Calculations on CdZnV2O7 (C2) (+2.25% biaxial strain in the (001) plane) with PBE+U yield a computed smallest direct gap of 2.818 eV. Calculations on Hf3TiO8 (I-42m) (on the lattice of Hf3ZrO8) with PBEsol yield a computed smallest direct gap of 3.451 eV. Measurements on SrTiN2 (P4/nmm) at ambient pressure find a band gap of 1.63 eV (polycrystal, optical absorption edge). Calculations on SrTiN$_{2}$ (#129) (external pressure of 20 GPa) with r2SCAN yield a computed smallest direct gap of 0.982 eV. Experimentally, CdS (greenockite, P63mc) at ambient pressure has a band gap of 2.4 eV. Calculations on rocksalt cadmium monosulfide (#225) (external pressure of 3 GPa) with PBE0 yield a computed smallest direct gap of 3.404 eV. With PBE, we obtain for HgO3Si (C2/m, no. 12) (keeping the HgGeO3 lattice) a computed smallest direct gap of 0.172 eV. In the lab, SiO2 (P42/mnm) at ambient pressure shows an optical gap of 8.75 eV (single crystal, 290 K, optical absorption threshold). With HSE06@PBE, we obtain for α-quartz silicon(IV) oxide (#154) (external pressure of 3 GPa) a computed smallest direct gap of 8.313 eV. Experiment gives unstrained SiC (3C, F-43m) a smallest direct gap of 6.0 eV (298 K). With PBEsol, we obtain for 4H-carborundum (#186) (under biaxial strain of -0.8% in the (11-20) plane) a computed smallest direct gap of 3.236 eV. Calculations on ordered Ba$_{0.5}$Sr$_{0.5}$HfO$_{3}$ (#225) with LDA+U yield a computed smallest direct gap of 3.540 eV. With PBE+D3(BJ), we obtain for ordered In$_{0.4}$Ga$_{0.2}$Al$_{0.4}$As (#160) (under biaxial strain of -3% in the (11-20) plane) a computed smallest direct gap of 0.233 eV. Calculations on ordered Mo$_{0.5}$W$_{0.5}$O$_{3}$ (#99) (-3.6% [110] uniaxial strain, lateral dimensions fixed) with GW (G0W0 from PBE) (remark: doubtful: the cells may differ in a second way, such as a distortion that only some of them made, so their differences needn't come from the stated change) yield a computed smallest direct gap of 1.112 eV. Calculations on Sn$_{3}$ZnO$_{4}$ (#25) with HSE06@PBE yield a computed smallest direct gap of 2.333 eV. Calculations on Pb$_{2}$ZrSnO$_{6}$ (#8) (under biaxial strain of -1.2% in the (001) plane) with HSE06@PBE yield a computed smallest direct gap of 3.707 eV. Calculations on Y$_{4}$Sb$_{2}$S$_{3}$ (#215) with LDA (remark: doubtful: the gap is so narrow that the bands may be crossed or inverted) yield a computed smallest direct gap of 0.017 eV. With rev-vdW-DF2, we obtain for La1 Rb1 S2 (R-3m, #166) a computed smallest direct gap of 2.785 eV. When unstrained As2S3 (phase not stated) is measured, the smallest direct gap is 2.9 eV (single crystal, 10 K, strong direct-transition edge, optical absorption). Calculations on arsenious sulfide (#12) (in the As$_{2}$Se$_{3}$ lattice) with GW (G0W0 from PBE) yield a computed smallest direct gap of 1.324 eV. Experiment gives unstrained ZnIn2Se4 (thiogallate, I-4) a smallest direct gap of 1.82 eV (300 K, optical). Calculations on zinc indium selenide (#82) (under biaxial strain of +2% in the (001) plane) with PBEsol yield a computed smallest direct gap of 0.960 eV. Experimentally, Cd0.5Zn0.5S0.5Se0.5 (wurtzite, P63mc) has a band gap of 2.45 eV (film, 300 K, optical transmission). Calculations on ordered Cd$_{0.5}$Zn$_{0.5}$S$_{0.5}$Se$_{0.5}$ (#8) with rSCAN yield a computed smallest direct gap of 1.454 eV. Calculations on LaSbSc2O6 (R32) (at 16 GPa) with mBJ yield a computed smallest direct gap of 1.538 eV. Calculations on γ-P3N5 (Imm2) with HSE06@PBE yield a computed smallest direct gap of 4.791 eV. Calculations on ZrRuN$_{2}$ (#166) (under biaxial strain of +1% in the (0001) plane) with PBE yield a computed smallest direct gap of 0.751 eV. With HSE06@PBE, we obtain for InGa$_{2}$P$_{3}$ (#146) (external pressure of 3 GPa) a computed smallest direct gap of 1.734 eV. Calculations on Pb$_{4}$MgSnTe$_{6}$ (#164) with PBE yield a computed smallest direct gap of 0.644 eV. Experimentally, CaTiO3 (orthorhombic perovskite, Pnma) has a smallest direct gap of 3.5 eV (Gamma-Gamma, approximate). With HSE06, we obtain for CaTiO3 (P4mm) a computed smallest direct gap of 4.512 eV. Calculations on In2B3N5 (Fmm2) (at 1 GPa) with HSE06@PBE yield a computed smallest direct gap of 3.610 eV. Calculations on LiLaSb$_{2}$O$_{7}$ (#119) (under biaxial strain of -3% in the (001) plane) with vdW-DF-cx yield a computed smallest direct gap of 0.461 eV. In experiments on Sn3N4 (γ, spinel, Fd-3m), the band gap is 1.6 eV (direct, approximate). Calculations on beta-tritin tetranitride with PBE+D3(BJ) yield a computed smallest direct gap of 0.156 eV. With HSE06@PBE, we obtain for Hf2ZrO6 (P-3m1) (at 15 GPa) a computed smallest direct gap of 5.740 eV. With HSE06@PBE, we obtain for ordered Mo$_{0.5}$W$_{0.5}$Te$_{2}$ (#187) a computed smallest direct gap of 1.464 eV. With PBE0, we obtain for PbMgFeH6 (F-43m) a computed smallest direct gap of 3.221 eV. With PBE0@PBE, we obtain for AlB$_{3}$N$_{4}$ (#44) a computed smallest direct gap of 4.970 eV. In the lab, unstrained AlAs (zincblende, F-43m) shows a smallest direct gap of 2.95 eV (300 K). Calculations on zinc-blende AlAs (F-43m) (+1% biaxial strain in the (001) plane) with WC yield a computed smallest direct gap of 1.724 eV. Calculations on PbCl2-type strontium difluoride (strained +2.4% in shear between [001] and [010]) with mBJ yield a computed smallest direct gap of 9.916 eV.